Computed values

[PET-OMat-S (machine-learned potential)] Cu3AsS4 in Pmn21, -0.5% biaxial strain in the (001) plane: cell volume per atom = 18 A^3/atom; vs experiment: unstrained Cu3AsS4 (Pmn21): volume 18.46 Å³/atom (diffraction)
[GGA-PBEsol] MoCr3O8 in P2/m, uniaxial [001] strain of -1.6%: cell volume per atom = 10 A^3/atom
[r²SCAN] Ba2Sn2Se3S in I4/mmm, at 1 GPa: cell volume per atom = 31 A^3/atom
[PBE+D3(BJ)] SiSe2 (silicon diselenide) in Ibam, under biaxial strain of -1.5% in the (100) plane: cell volume per atom = 26 A^3/atom; vs experiment: unstrained SiSe2 (Ibam): volume 28.28 Å³/atom (diffraction)
[GGA-PBEsol] cubic potassium antimonide in Fm-3m: cell volume per atom = 37 A^3/atom; vs experiment: volume 38.29 Å³/atom (diffraction)
[GGA-PBE] GeP2Te4 in I-4m2, pressure: 4 GPa: cell volume per atom = 25 A^3/atom
[GGA-PBE] HfMoN2 in P-6, uniaxial [0001] strain of +3%: cell volume per atom = 12 A^3/atom
[SevenNet-l3i5 (machine-learned potential)] α-cesium lead bromide: cell volume per atom = 43 A^3/atom; vs experiment: volume 40.45 Å³/atom (diffraction)
[r²SCAN] CuIn2 in Fm-3m: cell volume per atom = 21 A^3/atom
[PBE+D3(BJ)] In3SbS2Se4 in Cm, uniaxial [100] strain of +0.5%: cell volume per atom = 25 A^3/atom
[LDA] NaAg2PS4 in I-42m, -1.2% uniaxial strain along [001]: cell volume per atom = 21 A^3/atom
[MACE-MPA-0+D3(BJ) (machine-learned potential)] BaPbTi2O6 in P4/mmm: cell volume per atom = 13 A^3/atom